[PBEsol] rock-salt magnesium selenide (Fm-3m), -1% axial strain in the [111] direction: atomic volume = 20 Å^3/atom
[SevenNet-0 (machine-learned potential)] MgLaAu2Zn2 (P-3m1): atomic volume = 21 Å^3/atom
[mBEEF] MgVPd2 (P4/mmm): atomic volume = 15 Å^3/atom
[WC] TiOsTe (F-43m): atomic volume = 19 Å^3/atom
[PBEsol] SrLaF5 (C2/c): atomic volume = 15 Å^3/atom
[r2SCAN+SOC] InGa3AsBi3 (R3m): atomic volume = 31 Å^3/atom
[HSE06] Al7N3Sb4 (R3): atomic volume = 19 Å^3/atom
[vdW-DF2] ordered Hf0.5Zr0.5S1.5Te0.5 (Cm), biaxial ε_∥ = -1.5%, (100) plane: atomic volume = 27 Å^3/atom
[PET-MAD-S 1.6 (machine-learned potential)] ordered Cs0.5Rb0.5BrF (I4mm), at a pressure of 3 GPa: atomic volume = 26 Å^3/atom
[LDA] bromine pentafluoride (Cmc21): atomic volume = 13 Å^3/atom
[r2SCAN+rVV10] In2TiF6 (C2/m): atomic volume = 17 Å^3/atom
[HSE06] WRuN2 (P3m1) (remark: doubtful: it relaxed to a cell whose proportions differ from the given one's by over 8%): atomic volume = 12 Å^3/atom
[HISS+SOC] CuCd2GaSe4 (I-42m): atomic volume = 25 Å^3/atom
[r2SCAN+SOC] Cu3Se2 (R32): atomic volume = 17 Å^3/atom [expt.: Cu3Se2 (P-421m): volume 17.56 Å³/atom (diffraction)]
[LDA] MgCd2HgTe4 (Amm2): atomic volume = 34 Å^3/atom
[rSCAN] CsK2I3 (P-3m1): atomic volume = 49 Å^3/atom
[WC] LiHfPtTl (F-43m): atomic volume = 17 Å^3/atom
[PET-OMAD-S (machine-learned potential)] calcium silicon nitride (I-42d): atomic volume = 12 Å^3/atom [expt.: CaSiN2 (Pbca): volume 12.11 Å³/atom (150 K, diffraction)]
[PET-MAD-S 1.6 (machine-learned potential)] IrSiS (P21/c): atomic volume = 16 Å^3/atom
[r2SCAN+D4+SOC] InAl4P3As2 (R3m), at 1.5 GPa: atomic volume = 22 Å^3/atom
[HSE06] Mn2NiGe (P4/mmm): atomic volume = 15 Å^3/atom
[r2SCAN] iridium diboride (Pmmn): atomic volume = 10 Å^3/atom
[SevenNet-0 (machine-learned potential)] ordered Ga0.75Al0.25As0.25Sb0.75 (Pmm2), biaxial ε_∥ = -2.4%, (100) plane: atomic volume = 28 Å^3/atom
[rVV10] Ca2HgNSb (P4/mmm): atomic volume = 22 Å^3/atom